Computed values

At the LDA level, Mn2PtGa (Pmmm) (remark: doubtful: it includes the strain energy of another functional's geometry) shows a ΔEf of -0.1 eV per atom. According to PBE, As4In6PSb (No. 156) (-1.2% uniaxial strain along [0001]) has an atomic volume of 30 Å³ per atom. According to PBE+D3(BJ), MoSe8Ta2W (No. 25) has a calculated bandgap of 0.0 eV. At the LDA level, Ge2SbScSe5 (No. 156) shows a hole conductivity effective mass (directional harmonic mean) of 0.689 m_e. According to MACE-MPA-0 (machine-learned potential), Fe2Ni3Pt3 (No. 65) has an atomic volume of 13 Å³ per atom. According to LDA, C2SiTi (No. 156) (remark: doubtful) has a hole conductivity effective mass (directional harmonic mean) of 0.710 m_e. At the r²SCAN level, Ag2InSn (Cmmm) (-2% biaxial strain in the (010) plane) shows a lattice parameter a of 6.057 Å, a b-axis lattice constant of 8.827 Å, a unit-cell parameter c of 3.092 Å, a crystallographic density Dx of 9.027 g/cm³, a mean nearest-neighbor separation of 3.028 Å and a shortest Sn–neighbor distance in the first coordination shell of 3.028 Å. At the PBE level, hafnium germanate (No. 119) shows an atomic volume of 13 Å³ per atom. Experiment gives HfGeO4 (I41/a) a volume of 10.34 Å³/atom (diffraction). At the PBE+U level, FeIn2NiO6 (No. 15) shows a magnetization M of 0.6 Bohr magnetons per atom. At the MACE-MPA-0+D3(BJ) (machine-learned potential) level, LaLuAl2O6 (P-3m1) shows a compression modulus of 158 GPa. According to PBEsol, AlGaSb2 (P4/mmm) (remark: without LO-TO splitting) has an ω_max(Γ) of 210 cm⁻¹. According to PET-OMat-S (machine-learned potential), AlHfN3Ti3 (No. 187) (-2% uniaxial strain along [11-20]) has an energy relative to the unstrained structure of 4.647 meV atom⁻¹ and a uniaxial stress (tension positive) of -6.290 GPa. According to LAK, Nb2SSe2Te (P3m1) has a calculated bandgap of 0.0 eV. At the PBE level, GeBiGaTe4 (P2) shows an electronic density of states near the Fermi level (within about 0.4 eV) of 0.227 states/eV per atom. At the PBE level, hafnium silicate (No. 20) shows an atomic volume of 21 Å³ per atom. Measurements on HfSiO4 (I41/amd) find a volume of 10.73 Å³/atom (diffraction). According to LDA, BaCaO8W2 (No. 82) (on the lattice of BaSrW2O8) (remark: doubtful) has an electron band mass of 1.96 m_e. At the PBEsol level, CsPbI2Br (Pmmm) (started as Pmmm) shows an atomic volume of 44 Å³ per atom. In experiments on CsPbI2Br (P21/m), the volume is 48.16 Å³/atom (295 K, diffraction). At the PBEsol level, Co2Mn (I4/mcm) shows a magnetization M of 0.8 Bohr magnetons per atom. According to HSE06@PBE, AgF6K2Sb (No. 225) has a calculated bandgap of 3.3 eV. At the PBE level, Ga3LuO6 (No. 8) (+1.2% biaxial strain in the (010) plane) shows a longest Lu bond length in the first coordination shell of 2.266 Å and a strain component in the direction normal to (010) of -0.661 %. At the PET-MAD-S 1.6 (machine-learned potential) level, Mg5Se2Te3 (No. 166) (remark: without LO-TO splitting) shows an ω_max(Γ) of 302 cm⁻¹. At the PET-OMat-S (machine-learned potential) level, CaMnN2 (No. 194) shows an atomic volume of 11 Å³ per atom. At the PET-OMAD-S (machine-learned potential) level, hcp copper shows an atomic volume of 11 Å³ per atom. Experimentally, Cu (Fm-3m) has a volume of 11.49 Å³/atom (180 K, diffraction). According to PBEsol, As2Mn3P2W (No. 6) has an atomic volume of 13 Å³ per atom.